{"compound": "indium gallium aluminum arsenide (In2Ga3Al3As8)", "space_group": "P3m1, #156", "system": "(10-10) in-plane biaxial strain of -2.4%", "method": "HSE06 hybrid DFT", "theoretical smallest direct gap [eV]": 1.021}
{"compound": "C8H10N2O6", "space_group": "P1, #1", "method": "M11", "theoretical smallest direct gap [eV]": 9.943}
{"compound": "SiO2", "space_group": "P21, #4", "system": "strained +3% in shear between [100] and [010]", "method": "WC", "theoretical smallest direct gap [eV]": 5.787, "experiment": "unstrained SiO2 (P42/mnm): optical gap = 8.75 eV (single crystal, 290 K, optical absorption threshold)"}
{"compound": "brownmillerite-type Sr2In2O5", "system": "under uniaxial strain of -1% in the [010] direction", "method": "HSE06 hybrid DFT", "theoretical smallest direct gap [eV]": 2.346, "E(ε) − E(0) [meV atom⁻¹]": 0.699, "longitudinal stress in uniaxial tension (+) or compression (−) [GPa]": -1.306}
{"compound": "C4H9Cl2F3O3PSeSb", "space_group": "P21/c, #14", "system": "using the C4H9Cl2F3O3PSSb cell parameters", "method": "vdW-DF-cx", "theoretical smallest direct gap [eV]": 3.242}
{"compound": "indium fluoride (InF3)", "space_group": "Pm-3m, #221", "method": "DFT (PBEsol)", "theoretical smallest direct gap [eV]": 4.272, "experiment": "InF3 (R-3c): band gap = 8.2 eV"}
{"compound": "barium strontium titanium oxide (BaSr2Ti3O9)", "space_group": "P4/mmm, #123", "system": "(100) in-plane biaxial strain of +2%", "method": "HSE06 hybrid DFT", "theoretical smallest direct gap [eV]": 3.466}
{"compound": "C15H26O3S", "space_group": "P1, #1", "method": "HSE06+D3(BJ)", "theoretical smallest direct gap [eV]": 5.815, "hole effective mass (harmonic mean over directions) [m_0]": 4.335}
{"compound": "Sc3Ag3Te2Se4", "space_group": "C2/m", "system": "+3.38% shear strain between [001] and [010]", "method": "HSEsol", "theoretical smallest direct gap [eV]": 1.756}
{"compound": "CsK5As2", "space_group": "P3m1", "system": "on the lattice of CsK5P2", "method": "r2SCAN meta-GGA", "theoretical smallest direct gap [eV]": 0.672}
{"compound": "CdCN2", "space_group": "R-3m", "system": "-2.4% biaxial strain in the (0001) plane, other dimensions held", "method": "HSE06 hybrid DFT", "theoretical smallest direct gap [eV]": 3.847, "E(ε) − E(0) [meV atom⁻¹]": 9.630, "half-trace of the in-plane stress tensor (compression negative) [GPa]": -4.774}
{"compound": "RbYIn2I6", "space_group": "R3", "method": "HSE06 hybrid DFT", "theoretical smallest direct gap [eV]": 3.345, "hole effective mass (harmonic mean over directions) [m_0]": 0.836}
{"compound": "LaGeTe3", "space_group": "P-31m", "method": "MGGAC", "theoretical smallest direct gap [eV]": 1.467}
{"compound": "SiGe", "space_group": "P-6m2, #187", "method": "DFT (PBEsol)", "theoretical smallest direct gap [eV]": 0.583}
{"compound": "tin sulfide (SnS2)", "space_group": "R-3m, #166", "system": "under uniaxial strain of +1.2% in the [1-100] direction", "method": "B1WC", "theoretical smallest direct gap [eV]": 2.360, "experiment": "unstrained SnS2 (P-3m1): smallest direct gap = 2.88 eV (optical measurement)"}
{"compound": "Ge2TeSe6", "space_group": "P-31m, #162", "method": "HSE06+D3(BJ)", "remark": "doubtful", "theoretical smallest direct gap [eV]": 1.038}
{"compound": "cesium yttrium scandium selenide (Cs2YScSe4)", "space_group": "P-3m1, #164", "system": "using the Cs2YScS4 cell parameters", "method": "DFT (PBEsol)", "theoretical smallest direct gap [eV]": 1.972}
{"compound": "InAl5As4Sb2", "space_group": "P3m1", "method": "r2SCAN meta-GGA", "remark": "doubtful: the gap is so narrow that the bands may be crossed or inverted", "theoretical smallest direct gap [eV]": 0.072}
{"compound": "indium gallium aluminum arsenide (In2Ga3AlAs6)", "space_group": "C222, #21", "method": "vdW-DF-cx", "theoretical smallest direct gap [eV]": 0.368}
{"compound": "chalcopyrite-type ZnSiP2", "system": "(110) in-plane biaxial strain of -1.6%", "method": "evGW0@r²SCAN", "theoretical smallest direct gap [eV]": 1.862, "experiment": "unstrained ZnSiP2 (I-42d): smallest direct gap = 3.03 eV (80 K, thermoreflection)"}
{"compound": "TiSn2O6", "space_group": "P-31m", "system": "on the lattice of ZrSn2O6", "method": "evGW0@PBEsol", "theoretical smallest direct gap [eV]": 3.898}
{"compound": "β-GaS", "space_group": "P63/mmc", "method": "HSE06+D3", "theoretical smallest direct gap [eV]": 2.811, "hole effective mass (harmonic mean over directions) [m_0]": 0.538, "experiment": "smallest direct gap = 3.1 eV (hexagonal layered)"}
{"compound": "orthorhombic Bi2Se3", "space_group": "Pnma", "system": "-0.75% uniaxial strain along [010]", "method": "HSE06 hybrid DFT", "theoretical smallest direct gap [eV]": 1.535, "experiment": "unstrained Bi2Se3 (tetradymite, R-3m): band gap = 0.27 eV (298 K)"}
{"compound": "gallium telluride (Ga2Te5)", "space_group": "I4/m, #87", "system": "under uniaxial strain of +1% in the [100] direction", "method": "GW (G₀W₀@HSE06)", "theoretical smallest direct gap [eV]": 1.990, "experiment": "Ga2Te5 (I4/m): smallest direct gap = 1.36 eV (film, optical absorption corrected for scattering)"}